DFT results

Q: What does r2SCAN+D4 give for Li2AlBSe4 (I-4)?
A: The volume is 20.3 Å³ per atom.

Q: What does SevenNet-l3i5 (machine-learned potential) give for K₄OCl₂ (I4/mmm)?
A: The shear modulus (Hill average) is 9.01 GPa, the Young's modulus (Hill average) is 22.93 GPa, the elastic constant C11 is 32.75 GPa, the elastic constant C12 is 6.35 GPa, the elastic constant C13 is 9.30 GPa and the elastic constant C33 is 36.27 GPa.

Task: estimate the PET-OMat-S (machine-learned potential) result for Al₃CuAg₂ (Pm).
Answer: formation energy -0.06 eV per atom

Task: estimate the PET-OMAD-S (machine-learned potential) result for Al₄InN₂As₃ (I4̄m2).
Answer: elastic constant C44 47.76 GPa, Poisson's ratio (Hill average) 0.316, Vickers hardness (empirical estimate) 6.045 GPa, longitudinal speed of sound in a polycrystal 5.776 km/s, transverse speed of sound in a polycrystal 2.996 km/s and elastic Debye temperature 383.1 K

Task: estimate the SevenNet-l3i5 (machine-learned potential) result for CuFeP (P4/nmm).
Answer: elastic constant C11 177.9 GPa, elastic constant C12 59.27 GPa, elastic constant C13 89.44 GPa, elastic constant C33 217.7 GPa and elastic constant C44 -33.67 GPa

Task: estimate the rev-vdW-DF2 result for Li4SrSb2 (R-3m).
Answer: volume 23.4 Å³ per atom

Q: What does vdW-DF-cx give for In₄SSe (C2/m) (+2% biaxial strain parallel to (001)) (remark: without LO-TO splitting)?
A: The highest zone-center phonon frequency is 178 cm⁻¹.

Task: estimate the vdW-DF-cx result for Au2GaAlSe4 (I-42m).
Answer: formation energy -0.25 eV per atom

Task: estimate the PET-OMat-S (machine-learned potential) result for HfCaK₂S₄ (P2/m).
Answer: lowest optical phonon at the zone centre (negative if imaginary) 48.98 cm⁻¹

Q: What does HSE06 give for NiC₂N₂SeS (Cm) (remark: doubtful: it includes the strain energy of another functional's geometry)?
A: The energy of mixing from NiC2N2S2 and NiC2N2Se2 in the C2/m structure is 2.767 meV/atom.

Q: What does MACE-MPA-0 (machine-learned potential) give for ZnLiRbO₂ (P3m1)?
A: The elastic constant C44 is 30.71 GPa, the Poisson's ratio (Hill average) is 0.266, the longitudinal speed of sound in a polycrystal is 5.067 km/s, the transverse speed of sound in a polycrystal is 2.863 km/s and the elastic Debye temperature is 392.8 K.

Q: What does PBEsol give for KMgAgTe2 (I-4m2)?
A: The bulk modulus is 24 GPa.

Task: estimate the PET-MAD-S 1.6 (machine-learned potential) result for RbSe (Immm).
Answer: volume 42.4 Å³ per atom

Task: estimate the r2SCAN result for Nb₂InK₃O₈ (P3̄m1).
Answer: density 3.899 g/cm³, mean distance to the nearest neighbour 2.036 Å, lattice constant a 5.973 Å, lattice constant c 7.526 Å and mean distance from the In site to its 6 nearest neighbours 2.161 Å

Q: What does HSE06 give for PbSnHf₄As₆ (I4̄2m) (biaxially strained by +1.6% in the (100) plane, cell otherwise fixed)?
A: The calculated band gap is 0.00 eV.

Q: What does GW (G0W0@HSE06) give for Zn₄BeSe₂Te₃ (Cm) (pressurized to 2 GPa)?
A: The calculated smallest direct gap is 2.836 eV.

Task: estimate the r2SCANh result for PbMgS₂ (C2/m).
Answer: calculated smallest direct gap 2.679 eV

Q: What does PBEsol give for NbLi₂SbO₆ (R3̄)?
A: The volume is 10.5 Å³ per atom.

Task: estimate the r2SCAN result for La₂C₂P₄ClF (Pm) (remark: doubtful: the gap is so narrow that the bands may be inverted).
Answer: mean electron effective mass 0.62 electron masses

Q: What does HSE06 give for LuSi₂TaO₈ (I4̄m2) (remark: doubtful: it includes the strain energy of another functional's geometry)?
A: The formation energy is -3.08 eV per atom.

Task: estimate the TPSS result for PtRh₂Co (I4̄m2) (at the lattice parameters of RuRh₂Pt).
Answer: density of states within about 0.2 eV of the Fermi level 1.411 states/eV per atom, mean Fermi velocity 2.957 10⁵ m/s, spin polarisation near the Fermi level -17.07 % and largest spin moment on one atom 1.948 μB

Q: What does r2SCAN+D3(BJ) give for AlGaEu₂ (R3m) (remark: doubtful: it relaxed to a cell whose proportions differ from the given one's by over 8%)?
A: The formation energy is -0.40 eV per atom.

Task: estimate the LDA result for Sn₅GeSi₃C₃ (Cm) (+2% biaxial strain parallel to (010)).
Answer: volume 20.1 Å³ per atom

Q: What does r2SCAN give for W₂N (P6₃/mmc)?
A: The resistivity from phonons at 300 K (in the basal plane) is 23.98 μΩ cm, the resistivity from phonons at 300 K (along c) is 20.95 μΩ cm, the electron-phonon coupling constant λ is 0.618 and the electrons' mean free path at 300 K is 4.033 nm.
In the lab, W2N (β, Fm-3m) shows a resistivity of 71 μΩ cm (298 K).

Q: What does r2SCAN+rVV10 give for WMoSe₂Te₂ (P3m1)?
A: The lowest optical phonon at the zone centre (negative if imaginary) is 22.70 cm⁻¹.

Task: estimate the LDA result for CdKI₂Br (P4/mmm).
Answer: density of states within about 0.2 eV of the Fermi level 0.149 states/eV per atom, shear modulus (Hill average) 11.40 GPa, Young's modulus (Hill average) 30.09 GPa, elastic constant C11 51.26 GPa, elastic constant C12 16.04 GPa and elastic constant C13 15.02 GPa

Task: estimate the r2SCAN result for CuSbSe (Pnma) (remark: without LO-TO splitting).
Answer: highest zone-center phonon frequency 215 cm⁻¹

Q: What does MACE-MPA-0 (machine-learned potential) give for Ni₄SiGe (Imma)?
A: The formation energy is -0.37 eV per atom.

Q: What does LDA give for InBPSb (R3m)?
A: The mean electron effective mass is 0.30 electron masses.

Task: estimate the LDA result for MgBi2O6 (P42/mnm) (+1% biaxial strain in the (001) plane, other dimensions held) (remark: doubtful: the k-points may have missed a band edge, or a crossing of bands).
Answer: calculated band gap 0.17 eV
In experiments on unstrained MgBi2O6 (trirutile, P42/mnm), the band gap is 1.66 eV (powder, UV-Vis diffuse reflectance).

Task: estimate the r2SCAN result for Pt4NiPd3Si4 (I-42m).
Answer: density of states within about 0.4 eV of the Fermi level 0.164 states/eV per atom, highest zone-centre vibration of the computed cell 462.4 cm⁻¹ and energy of mixing from PtNiSi and PtPdSi in the P4/nmm structure 10.35 meV/atom

Q: What does PBEsol give for Ga₂Cu₂Zr (I4/mmm)?
A: The bulk modulus is 134 GPa.